DFT results

When Y2Ti3O9 (P212121) is calculated with r2SCAN meta-GGA, the electronic contribution to the dielectric constant is 5.30, the lowest optical phonon frequency at Γ is 69 cm⁻¹, the max. Gamma-point phonon frequency (incl. LO/TO splitting) is 887 cm⁻¹, the smallest principal static dielectric constant is 36.6 and the mean polar phonon frequency is 169 cm⁻¹. We ran r2SCAN meta-GGA on LaTaO4 (C2/c) and found that its electronic contribution to the dielectric constant is 4.31, its lowest optical phonon frequency at Γ is 99 cm⁻¹, its max. Gamma-point phonon frequency (incl. LO/TO splitting) is 820 cm⁻¹, its ω_min of the polar optical modes is 128 cm⁻¹ and its Δn(0) is 2.38. As measured, LaTaO4 (monoclinic P21/c) has an electronic permittivity of 4.63 (ceramic, 300 K, infrared reflectivity fit). When GaCuSi₂P₄ (I4̄2m) is calculated with HSE06+D3, the electronic contribution to the dielectric constant is 9.85, the lowest optical phonon frequency at Γ is 127 cm⁻¹ and the max. Gamma-point phonon frequency (incl. LO/TO splitting) is 554 cm⁻¹. We ran HSE06, on the structure from r²SCAN on CaMgMn2O4 (Cmmm) and found that its electronic contribution to the dielectric constant is 3.95. When double perovskite TaScBa₂O₆ (Fm3̄m) is calculated with r2SCAN meta-GGA, the electronic contribution to the dielectric constant is 4.55, the lowest optical phonon frequency at Γ is 112 cm⁻¹, the max. Gamma-point phonon frequency (incl. LO/TO splitting) is 812 cm⁻¹, the mean polar phonon frequency is 176 cm⁻¹ and the smallest principal static dielectric constant is 38.4. When W₂V₂O₁₁ (P1̄) is calculated with r2SCAN meta-GGA, the electronic contribution to the dielectric constant is 5.53, the lowest optical phonon frequency at Γ is 41 cm⁻¹, the max. Gamma-point phonon frequency (incl. LO/TO splitting) is 1076 cm⁻¹, the maximum principal-axis Born charge Z* for W is 10.90 e and the largest principal refractive index is 2.54. When Al₂Be₂MgN₄ (P3̄m1) is calculated with HSE06 hybrid DFT, the electronic contribution to the dielectric constant is 4.47, the lowest optical phonon frequency at Γ is 149 cm⁻¹ and the max. Gamma-point phonon frequency (incl. LO/TO splitting) is 1108 cm⁻¹. We ran r2SCAN meta-GGA on Na₈LiC₃N₁₅ (Pm3̄m) and found that its electronic contribution to the dielectric constant is 2.56, its lowest optical phonon frequency is 70 cm⁻¹, its max. Gamma-point phonon frequency (incl. LO/TO splitting) is 2135 cm⁻¹ and its Pekar factor 1/ε∞ − 1/ε_0 is 0.275.